Calculated properties

Within PET-OMat-S (machine-learned potential), MgO (magnesium monoxide) (P3m1) is found to have a mean atomic volume of 12.2 Å³/atom. Experimentally, MgO (Fm-3m) has a volume of 9.34 Å³/atom (296 K, diffraction).

Within r2SCAN meta-GGA, Cu2CdSnSSe3 (Cm) is found to have a cell parameter a of 8.171 angstrom, a unit-cell parameter b of 8.183 angstrom, a unit-cell parameter c of 6.965 angstrom, a mass density of 5.501 g/cm3, a ⟨d$_{NN}$⟩ of 2.396 angstrom and a β (conventional cell) of 125.6 °.